Task: estimate the r2SCAN+rVV10 result for rhombohedral Tl4SnTe3 (space group R-3m, No. 166).
Answer: modulus of rigidity (G) 13 GPa and elastic modulus 33 GPa

Q: What does spin-polarised G0W0 from HSE06 give for monoclinic CoCrF6 (space group P2_1/c, No. 14) (start: HSE06)?
A: The height of the lowest empty d state above the conduction band bottom from one-shot GW on top of HSE06 is 0.00 eV.

Task: estimate the DFT-r2SCAN result for orthorhombic ZrPtGa (space group Pnma, No. 62).
Answer: magnetization M 0.00 Bohr magnetons per atom

Task: estimate the DFT-HSE06 result for PbF2 (space group P31m).
Answer: computed direct gap E_g^dir 4.60 eV, crystal density 8.42 g/cm^3 and E_hull (compound itself excluded from the hull) 42 meV per atom
As measured, PbF2 (CaF2 type, Fm-3m) has a band gap of 5.0 eV (approximate). As measured, PbF2 (phase not stated) has a density of 8.24 g/cm³ (298 K).

Task: estimate the DFT-PBE result for tetragonal Ag(BF4)F (space group P4/n, No. 85).
Answer: crystal density 3.67 g/cm^3, E_hull (compound itself excluded from the hull) -22 meV per atom and crystal binding energy relative to isolated atoms 4.20 eV atom⁻¹

Task: estimate the DFT-r2SCAN result for orthorhombic V2O4F (space group Pmmn, No. 59).
Answer: magnetization M 0.00 Bohr magnetons per atom

Task: estimate the DFT-HSE06 result for Ba2CuAlS4 (space group Fddd).
Answer: formation energy from the elements -1.63 eV atom⁻¹

Q: What does r2SCAN+U give for delafossite CuFeO2 (space group R-3m)?
A: The crystal density is 5.50 g/cm^3 and the E_hull (compound itself excluded from the hull) is 9 meV per atom.
As measured, it has a density of 5.41 g/cm³ (delafossite, natural mineral).

Q: What does DFT-HSE06 give for hexagonal LiGaGe (space group P6_3mc, No. 186)?
A: The computed direct gap E_g^dir is 0.10 eV.

Q: What does DFT-r2SCAN give for pyrite ferrous disulfide (space group Pa-3, No. 205)?
A: The magnetization M is 0.00 Bohr magnetons per atom.

Task: estimate the r2SCAN+rVV10 result for tetragonal RbSn2Br5 (space group I4/mcm, No. 140).
Answer: computed band gap 2.54 eV
Measurements on it find an optical gap of 3.08 eV (powder, 295 K, diffuse reflectance).

Q: What does r2SCAN+rVV10 give for Cs2K3AgAs2 (space group R-3m)?
A: The crystal density is 3.86 g/cm^3, the E_hull (compound itself excluded from the hull) is 19 meV per atom and the crystal binding energy relative to isolated atoms is 2.17 eV atom⁻¹.

Q: What does DFT-r2SCAN give for sylvanite (AgAuTe4)?
A: The crystal density is 7.66 g/cm^3, the E_hull (compound itself excluded from the hull) is -27 meV per atom and the crystal binding energy relative to isolated atoms is 2.64 eV atom⁻¹.
In experiments on it, the density is 8.16 g/cm³ (sylvanite).

Task: estimate the DFT-PBE result for LiAgAl2S4 (space group I-4).
Answer: volume per atom 20.9 Å3/atom

Q: What does r2SCANh give for triclinic NaAs3O4Cl2 (space group P1, No. 1)?
A: The computed band gap is 4.64 eV.

Task: estimate the r2SCAN+U+rVV10 result for triclinic CaY5CoI10 (space group P1, No. 1).
Answer: largest atomic magnetic moment 1.34 μB, spontaneous magnetization 0.00 T and energy of the lowest non-ferromagnetic order relative to the ferromagnetic state -3.4 meV per magnetic atom